Simulation summary

1. B2NP in P-4m2, at 4 GPa: HSE06 volume 8 Å³ per atom
2. tetragonal FeRh<sub>2</sub>In in P4/mmm, at 9 GPa: HSE06 volume 14 Å³ per atom
3. tetragonal CsMg<sub>4</sub>P<sub>3</sub> in P4/mmm: r2SCAN volume 25 Å³ per atom
4. trigonal MoVS<sub>2</sub>Se<sub>2</sub> in P3m1, at 4 GPa: r2SCAN+D3(BJ) volume 18 Å³ per atom
5. orthorhombic AlB<sub>2</sub>N<sub>3</sub> in Imm2, -1.5% uniaxial strain along [010]: LAK volume 7 Å³ per atom
6. trigonal Ga<sub>2</sub>Al<sub>2</sub>N<sub>3</sub>P in P3m1: PET-OMat-S (machine-learned potential) volume 13 Å³ per atom
7. cubic Ba<sub>2</sub>TiSnS<sub>6</sub> in Fm-3m: MACE-MPA-0 (machine-learned potential) volume 24 Å³ per atom
8. Au4Ag3 in I4/mmm: PBEsol volume 17 Å³ per atom
9. monoclinic Zn<sub>2</sub>Cd<sub>2</sub>STe<sub>3</sub> in C2: r2SCAN+D4+SOC volume 29 Å³ per atom
10. trigonal barium digermanide in P-3m1: HSE06 volume 28 Å³ per atom [experiment: BaGe2 (I41/amd): volume = 27.93 Å³/atom (diffraction)]
11. orthorhombic MoPt<sub>3</sub> in Pmmn, -1.6% biaxial strain in the (100) plane: r2SCAN volume 15 Å³ per atom
12. tetragonal TaVGe in P4/nmm: PET-OMAD-S (machine-learned potential) volume 15 Å³ per atom
13. tetragonal Hf<sub>2</sub>SnSb<sub>3</sub> in P-4m2, +2.25% biaxial strain in the (100) plane: N12 volume 23 Å³ per atom
14. gamma′-tetracobalt nitride, +1.6% biaxial strain in the (001) plane: r2SCAN volume 10 Å³ per atom
15. monoclinic HgIn<sub>2</sub>PbBr<sub>4</sub> in C2/m: BEEF-vdW volume 39 Å³ per atom
16. Ti2PtPd in Cmmm: r2SCAN volume 15 Å³ per atom
17. tetragonal Zr<sub>2</sub>Cu<sub>2</sub>Si<sub>2</sub>AsP in P4mm: LAK volume 16 Å³ per atom
18. PbSi2CGe2 in P3m1, +1% biaxial strain in the (11-20) plane: PBEsol+D3(BJ) volume 20 Å³ per atom
19. hexagonal NbZrCGe in P-6m2: TM volume 15 Å³ per atom
20. trigonal HfPt<sub>3</sub>S<sub>8</sub> in P-3m1, +3% biaxial strain in the (0001) plane: HSE06+D3(BJ) volume 19 Å³ per atom
21. hexagonal Hf<sub>4</sub>InAl in P-6m2: MACE-MPA-0 (machine-learned potential) volume 21 Å³ per atom
22. Mg3Y2La in P4/mmm: r2SCAN volume 29 Å³ per atom
23. orthorhombic W<sub>2</sub>CSi in Pmc2<sub>1</sub>: r2SCAN+D3(BJ) volume 12 Å³ per atom
24. orthorhombic Na<sub>3</sub>SbS<sub>2</sub>Se<sub>2</sub> in Fmm2: PBEsol volume 24 Å³ per atom
25. tetragonal NiAu<sub>4</sub>Ag in P4/mmm: r2SCAN volume 16 Å³ per atom
26. tetragonal CoNiAg in I4mm: MACE-MPA-0 (machine-learned potential) volume 13 Å³ per atom
27. orthorhombic In<sub>4</sub>GaN<sub>5</sub> in Imm2: SOGGA11 volume 15 Å³ per atom
28. trigonal CdHgZn<sub>2</sub>Se<sub>4</sub> in P3m1, at 6 GPa: HSE06 volume 24 Å³ per atom
29. FeB-type manganese monoboride in Pnma, +2% biaxial strain in the (100) plane: PBEsol volume 8 Å³ per atom [experiment: unstrained MnB (Pnma): volume = 8.59 Å³/atom (300 K, diffraction)]
30. orthorhombic MgZrTa in Cmme: PET-OMAD-S (machine-learned potential) volume 20 Å³ per atom
31. orthorhombic Pb<sub>3</sub>SnSe<sub>4</sub> in Cmmm: r2SCAN volume 29 Å³ per atom
32. CuAgAl2C2O2Cl8 in P1, -0.75% uniaxial strain along [010]: PET-OMat-S+D3(BJ) (machine-learned potential) volume 24 Å³ per atom